With DFT (PBE), we obtain for Ag2BrCl in P4/mmm a maximum zone-centre phonon frequency ω_max of the modelled cell of 141.8 1/cm and a formation energy referenced to the Fm-3m phases of AgCl and AgBr of 4.332 meV per atom. Calculations on the (11-20) surface of LaYO3 in P-3m1 (7.5 Å film) with LAK yield a valence band maximum below the vacuum level of 4.4 eV. With PBE+D3(BJ), we obtain for Ge incorporated on the Sb sublattice (Ge_Sb) (next to 2 S, 1 Se and 3 Te) in Sb2SeSTe in P2/m (1/16 substitution) a unit-cell edge length a of 7.013 Å, a b lattice parameter of 4.029 Å, a cell length c of 9.702 Å, a doped-site bond distance d_avg, averaged over the 6 nearest neighbours of 2.861 Å and a relative change in volume per atom of -1.605 %. With DFT (PBE), we obtain for Au2InGa2 (0001) in P63/mmc (6.6-Å-thick slab) a surface formation energy of 0.6 J/m^2. With DFT-LDA, we obtain for GaBP2 in R3m a unit-cell edge length a of 3.488 Å, a cell length c of 17.47 Å, a D_calc of 3.857 g/cm3, an average nearest-neighbor distance of 2.057 Å and a shortest nearest-neighbor distance of 1.946 Å. With DFT (PBEsol), we obtain for Pb substituting for Li in NaLiSb2Se4 in Cm (1 in 4) a unit-cell edge length a of 5.795 Å, a b lattice parameter of 5.786 Å, a cell length c of 11.80 Å, a doped-site bond distance d_avg, averaged over the 6 nearest neighbours of 3.006 Å and a relative change in volume per atom of 2.109 %. Experimentally, GaP (P63mc) has a band gap of 2.19 eV (nanostructure, film, 10 K, photoluminescence excitation). With DFT (PBEsol), we obtain for wurtzite GaP in P63mc a computed widest band gap in the vicinity of the Fermi level of 1.291 eV and a computed gap between the highest occupied and lowest unoccupied levels of 1.291 eV. Calculations on Li3NbS4 in P-43m with optB88-vdW yield a computed widest band gap in the vicinity of the Fermi level of 2.625 eV and a computed gap between the highest occupied and lowest unoccupied levels of 2.625 eV. Calculations on LiFeP in P4/nmm with DFT (PBE) yield a density of states within about 0.2 eV of the Fermi energy of 0.515 states/eV per atom. Calculations on orthorhombic NiSi (100) in Pnma (7.7-Å-thick slab) with revPBE (remark: doubtful: it includes the strain energy of another functional's geometry) yield a surface formation energy of 2.1 J/m^2. With PW91, we obtain for vacancy-ordered double perovskite Cs2TeI6 (111) (20.1-Å-thick slab) a valence band maximum below the vacuum level of 5.7 eV. With DFT (PBE), we obtain for a neutral Nb-on-Ti antisite in TiNbCo4 in F-43m (24-atom cell) a density of states within about 0.4 eV of the Fermi energy of 1.456 states/eV per atom, a degree of spin polarisation around E_F of -6.93 %, a M_tot per cell of 4.334 μB and a largest on-site spin moment of 0.294 μB. Measurements on HfO2 (monoclinic, P21/c) find a band gap of 6.0 eV (approximate). With PBE0@PBE, we obtain for rutile HfO2 a computed widest band gap in the vicinity of the Fermi level of 6.582 eV and a computed gap between the highest occupied and lowest unoccupied levels of 6.582 eV. With DFT (PBEsol), we obtain for Cl incorporated on the O sublattice (Cl_O) (next to 2 Ti) in orthorhombic perovskite BaTiO3 (8.33% Cl doping) (remark: doubtful) a M_tot per cell of 0.157 μB and a largest on-site spin moment of 0.051 μB. Calculations on KIn4 (100) in I4/mmm (7.4-Å-thick slab) with r2SCAN+D3(BJ) yield a WF of 3.6 eV. With SevenNet-0+D3(BJ) (machine-learned potential), we obtain for InGa5Te6 in Cm a Hill shear modulus of 10.01 GPa, a Hill-averaged Young's modulus of 26.44 GPa and a Poisson's ratio (Voigt–Reuss–Hill average) of 0.320. With GFN1-xTB (tight binding), we obtain for Ga4AlP4As in Cm a θ_D from elastic constants of 368.4 K. With HSE06@PBE, we obtain for MgCdZn2S4 in P3m1 a computed energy gap of 2.6 eV. Calculations on a neutral Ag vacancy defect (Vac_Ag) (site 3 of 6) in Ag10SbPS8 in Cm (supercell size: 40 atoms) with r2SCAN meta-GGA yield an avg. 1NN radial relaxation around the defect (+ outward, − inward) of -0.064 Å and a maximum host-atom displacement of 1.046 Å. Calculations on Al2GaB3N3P3 in P31m with DFT (PBE) yield a volume of 12 Å3/atom. Calculations on Ta3Mo2WN6 in P3 with PET-OMat-S (machine-learned potential) yield a formation energy of -0.8 eV atom⁻¹. Calculations on a neutral O vacancy (next to 1 Nb and 1 Ta) in K2TaNbO6 in P4/mmm (30-atom cell, from the pure elements) with MACE-MPA-0 (machine-learned potential) yield an energy of formation of 4.9 eV. Calculations on Pd substituting for Cu in CuGaTe2 in R3m (1 in 7) with DFT (PBEsol) yield a density of states within about 0.4 eV of the Fermi energy of 0.243 states/eV per atom. Experiment gives LiNbO3 (R3c) an electron affinity of 1.5 eV. With DFT-LDA, we obtain for rhombohedral LiNbO3 (11-20) in R3c (10.4-Å-thick slab) an EA of 3.9 eV. Calculations on a sheet of GeSe (under +0.75% of biaxial strain in its plane) with DFT-LDA yield a unit-cell edge length a of 3.745 Å, a b lattice parameter of 10.16 Å and a distance between the outermost atomic planes of 2.824 Å. Calculations on CuAl3 (111) in Pm-3m (6.7-Å-thick slab) with DFT-LDA (remark: doubtful: it includes the strain energy of another functional's geometry) yield a surface formation energy of 0.9 J/m^2. Calculations on the (100) surface of In4S5Se in C2 (4.9 Å film) with DFT (PBE) yield an EA of 5.4 eV. With DFT (PBEsol), we obtain for SrCu2Ga (11-20) in R-3m (8.5-Å-thick slab) a density of states within about 0.2 eV of the Fermi energy of 0.679 states/eV per atom. With r2SCAN meta-GGA, we obtain for Ru3Pt in Imm2 a density of states within about 0.2 eV of the Fermi energy of 1.019 states/eV per atom and an average v_F of 4.126 10⁵ m/s. Calculations on Rb2BiSbAl2O7 in P3m1 with DFT (PBE) (remark: doubtful) yield a m_h* (harmonic average over directions) of 1.855 m_0. Calculations on ScGa3N4 in Pm-3m with r2SCAN meta-GGA yield a volume of 10 Å3/atom. Calculations on a neutral O vacancy (next to 4 Ni and 2 Zn) in ZnNi3O4 in R-3m (32-atom cell) with PBEsol+U yield a M_tot per cell of 0.000 μB and a largest on-site spin moment of 1.617 μB.